crystal & space group & system & experimental value & theory & volume [Å³ per atom] \\
\hline
Sn$_3$Ag$_{11}$NiSb & No. 6 & ε$_{biax}$ = -1% in the (100) plane & - & PBEsol & 17.7 \\
ordered Hf$_{0.25}$Zr$_{0.5}$Ti$_{0.25}$Se$_2$ & No. 160 & at a pressure of 6 GPa & - & revTPSS & 19.7 \\
CdZnTe2 & R3m & -2.25% biaxial strain in the (0001) plane & - & PBEsol & 30.7 \\
ordered Sn$_{0.5}$Si$_{0.5}$O$_2$ & No. 3 & ε$_{biax}$ = +1% in the (001) plane & - & rigid-ion Morse (force field) & 16.3 \\
CsCl-type RuSi & Pm-3m & - & - & PBEsol & 12.3 \\
BiTiSr$_2$O$_6$ & No. 123 & - & - & SevenNet-0 (machine-learned potential) & 14.5 \\
Ag & Fm-3m & - & volume 16.87 Å³/atom (diffraction) & PBE & 17.8 \\
RbCuScN2 & P-4m2 & +3% uniaxial strain along [100] & - & PBEsol & 18.4 \\